- iron monoboride [No. 63]: r2SCAN meta-GGA volume 8.1 Å³/atom; vs measured: FeB (Pnma): volume = 8.23 Å³/atom (300 K, diffraction)
- AuNb₄Ta₅ [No. 123]: r2SCAN meta-GGA volume 17.9 Å³/atom
- Au₂Ga₂Sn [No. 194]: r2SCAN meta-GGA volume 20.4 Å³/atom
- Pd3AgAu12 [P4/mmm]: r2SCAN meta-GGA volume 17.0 Å³/atom
- lithium tellurite [No. 2]: r²SCAN+rVV10 volume 13.1 Å³/atom; vs measured: Li2TeO3 (C2/m): volume = 27.53 Å³/atom (diffraction)
- Co₃InTi₂ [No. 123]: r2SCAN meta-GGA volume 13.9 Å³/atom
- InSc₂Si₂ [No. 127]: r2SCAN meta-GGA volume 18.7 Å³/atom
- AgAlInSe₄ [No. 82]: r²SCAN+rVV10 volume 26.1 Å³/atom
- K2Li2PuSe4 [C2/m]: r²SCAN+rVV10 volume 25.6 Å³/atom
- Fe₂NiRh₉ [No. 123]: r2SCAN meta-GGA volume 13.4 Å³/atom
- Sc2Zr3C4 [C2/m]: r2SCAN meta-GGA volume 14.6 Å³/atom
- Co₂U [No. 227]: r2SCAN meta-GGA volume 13.6 Å³/atom; vs measured: volume = 14.16 Å³/atom (diffraction)
- HfSnTi₄ [No. 191]: r2SCAN meta-GGA volume 18.6 Å³/atom
- Co₂Fe₂Ni₃ [No. 12]: r2SCAN meta-GGA volume 11.1 Å³/atom
- dizirconium carbide [No. 136]: r2SCAN meta-GGA volume 17.2 Å³/atom
- Pt₂TaV₅ [No. 115]: r2SCAN meta-GGA volume 14.5 Å³/atom
- Sb₃SrTe₆ [No. 11]: r²SCAN+rVV10 volume 34.3 Å³/atom
- MnSc₅ [No. 12]: r2SCAN meta-GGA volume 23.1 Å³/atom
- Mn₃O₈Te [No. 36]: r²SCAN+U volume 11.5 Å³/atom
- Br₈Cs₃KMn₂ [No. 164]: r²SCAN+U+rVV10 volume 39.0 Å³/atom
- Al₄Cu₃Mn [No. 123]: r2SCAN meta-GGA volume 13.1 Å³/atom
- AlBa₃P₃ [No. 14]: r²SCAN+rVV10 volume 30.3 Å³/atom; vs measured: AlBa3P3 (Cmce): volume = 30.23 Å³/atom (200 K, diffraction)
- Fr₄HfTe₄ [No. 121]: r²SCAN+rVV10 volume 52.0 Å³/atom
- Ni₂Sc₂Y [No. 36]: r2SCAN meta-GGA volume 19.6 Å³/atom